Computed values

NSe2O (space group No. 2), at 2 GPa
functional: r2SCAN+D3(BJ)
volume: 17.5 Å^3/atom

PtZn2 (space group No. 164), on the lattice of PtAu2
functional: DFT (r2SCAN)
lowest Γ-point phonon frequency excluding acoustic modes (imaginary reported as negative): 59.57 1/cm

As4O5 (space group No. 11)
functional: PBEsol+D3(BJ)
CBM effective mass: 0.61 m₀

L10 VIr (space group P4/mmm), +1% biaxial strain in the (100) plane, other dimensions held
functional: hybrid DFT (HSE06)
lowest Γ-point phonon frequency excluding acoustic modes (imaginary reported as negative): 165.9 1/cm

MgZn3Se2Te2 (space group No. 156)
functional: DFT (r2SCAN)
volume: 26.7 Å^3/atom

HfZr2TiO8 (space group Pm)
functional: DSH
theoretical smallest direct gap: 7.452 eV

Ca3Sn2PbSe6 (space group C2/m)
functional: DFT (LDA)
formation energy: -1.36 eV atom⁻¹

Ca2SnS3 (space group No. 71)
functional: DFT (r2SCAN)
theoretical E_gap: 1.65 eV

AuCuSb2Se4 (space group No. 82)
functional: DFT (PBEsol)
remark: without LO-TO splitting
ω_max(Γ): 182 1/cm

Mg2ZnO3 (space group No. 9)
functional: DFT (PBEsol)
lowest Γ-point phonon frequency excluding acoustic modes (imaginary reported as negative): 113.5 1/cm
mean clamped-ion dielectric constant: 3.544
directionally averaged long-wavelength refractive index: 1.883

SrCdBiF (space group No. 129), +2% uniaxial strain along [110]
functional: r2SCAN+D3(BJ)-ATM
E(ε) − E(0): 1.284 meV atom⁻¹
axial stress under uniaxial loading (tensile positive): 0.842 GPa

CsAgPo (space group P4/nmm), +2% biaxial strain in the (001) plane
functional: r2SCAN+SOC
E(ε) − E(0): 2.482 meV atom⁻¹
average in-plane normal stress (+ tensile, − compressive): 0.524 GPa

Pt3Pd (space group No. 139)
functional: DFT (LDA)
electronic DOS in a window of about ±0.2 eV centered on the Fermi energy: 1.848 states/eV per atom
mean carrier speed at the Fermi energy: 3.127 10⁵ m/s

TiNi2Al (space group No. 123)
functional: DFT (LDA)
electronic DOS in a window of about ±0.2 eV centered on the Fermi energy: 0.916 states/eV per atom
mean carrier speed at the Fermi energy: 3.078 10⁵ m/s

Ag2ScInBr6 (space group No. 146)
functional: HSEsol+SOC
theoretical E_gap: 3.09 eV

Ge2SSe3 (space group No. 5)
functional: DFT (PBEsol)
harmonic mean of the directional hole effective masses: 0.433 m₀
modulus of rigidity (Hill average): 11.85 GPa
Young's modulus (Voigt–Reuss–Hill average): 29.36 GPa
polycrystalline Poisson's ratio ν (Hill average): 0.239
longitudinal sound speed in the polycrystalline material: 2.802 km s⁻¹

AuCu2Zn (space group I-4m2)
functional: HSEsol
volume: 13.4 Å^3/atom

Ga4NSbPAs (space group No. 82)
functional: DFT (r2SCAN)
calculated density: 5.418 g/cm³
mean nearest-neighbour distance: 2.190 angstrom
lattice parameter a: 5.460 angstrom
unit cell dimension c: 10.70 angstrom
P–neighbour distance averaged over the 4 closest atoms: 2.359 angstrom
Sb–neighbour distance averaged over the 4 closest atoms: 2.566 angstrom

SrCaNi2Ag2Si4 (space group C222)
functional: vdW-DF-cx
electronic DOS in a window of about ±0.4 eV centered on the Fermi energy: 0.542 states/eV per atom
ΔH_mix relative to CaNiAgSi2 (I-4m2) and SrNiAgSi2 (I-4m2): 3.740 meV atom⁻¹

ZrNi4Sn (space group F-43m)
functional: hybrid DFT (HSE06)
lowest Γ-point phonon frequency excluding acoustic modes (imaginary reported as negative): -102.8 1/cm

SrLi2O2 (space group No. 141)
functional: SevenNet-l3i5 (machine-learned potential)
volume: 14.0 Å^3/atom

L10 CoPt (space group P4/mmm)
functional: AM05
total magnetic moment per atom: 1.10 μB per atom
measured: net moment 1.2 μB/atom

Sr2CaS3 (space group No. 164)
functional: DFT (PBEsol)
lowest Γ-point phonon frequency excluding acoustic modes (imaginary reported as negative): 92.56 1/cm
Tr(κL)/3 at 300 K: 7.390 W/(m K)
κL (⊥ c, 300 K): 7.692 W/(m K)
lattice thermal conductivity κL along c at 300 K: 6.786 W/(m K)
direction-averaged lattice contribution to the thermal conductivity at 300 K with every element isotopically pure: 7.484 W/(m K)

Pb3O4 (space group No. 55), +4.5% uniaxial strain along [010]
functional: DFT (r2SCAN)
static dielectric constant ε0: 24.9
measured: unstrained Pb3O4 (P42/mbc): static permittivity 17.8